Computed values

Ba2YbTaO6 (space group Fm-3m) / r2SCAN0 / atomic volume 15 Å^3/atom; vs experiment: volume 14.77 Å³/atom (diffraction)
Pd2TiIn (space group Fm-3m) / SCAN / lattice parameter a 6.374 Å; vs experiment: a = 6.365 Å
calcite-type GaBO3 / HSEsol / theoretical E_g 6.5 eV
NaSb (space group P2_1/c) / vdW-DF3-opt2 / atomic volume 29 Å^3/atom; vs experiment: volume 29.80 Å³/atom (diffraction)
B2 RuGa (space group Pm-3m) / vdW-DF2 / spin magnetic moment μ_S on the ruthenium atom 0.00 μ_B
RbCaF3 (space group Pm-3m) / r2SCANh / formation enthalpy -3.7 eV per atom
LiBa4Ta3O12 (space group P63mc) / revPBE+D3 / lattice parameter a 5.803 Å / lattice constant c 19.150 Å; vs experiment: a = 5.802, c = 19.085 Å (diffraction)
LiV3O8 (space group P2_1/m) / r2SCAN / atomic volume 11 Å^3/atom; vs experiment: volume 11.48 Å³/atom (diffraction)
Na2Mg(CO3)2 (space group R-3) / HSE06+D3 / shear modulus (isotropic average) 42.9 GPa / aggregate Young's modulus 109 GPa / effective isotropic Poisson ratio 0.271 / elastic modulus C11 194 GPa / elastic modulus C12 51.3 GPa / elastic modulus C13 35.5 GPa
NiSO4 (space group Cmcm) / r2SCAN / lattice parameter a 5.158 Å / lattice parameter b 7.840 Å / lattice constant c 6.296 Å; vs experiment: a = 5.155, b = 7.842, c = 6.338 Å (diffraction, on the paper's own axes)
BiMn2O5 (space group Pbam) / RPBE (remark: in its own antiferromagnetic order) / magnetization M 0.0 μ_B/atom
half-Heusler MnPtSn (space group F-43m) / RPBE / formation enthalpy -0.4 eV per atom
NaYbS2 (space group R-3m) / r2SCAN+rVV10 / lattice parameter a 3.931 Å / lattice constant c 19.370 Å; vs experiment: a = 3.902, c = 19.91 Å (α-NaFeO2 type, X-ray diffraction)
hexagonal perovskite Ba3MgSb2O9 / r2SCAN+D4 / atomic volume 14 Å^3/atom; vs experiment: volume 14.21 Å³/atom (diffraction)
CsLiSO4 (space group Pnma) / PBE0 / atomic volume 17 Å^3/atom; vs experiment: volume 16.19 Å³/atom (diffraction)
monoclinic NiP2 (space group C2/c) / OFR2 / atomic volume 14 Å^3/atom; vs experiment: volume 14.50 Å³/atom (diffraction)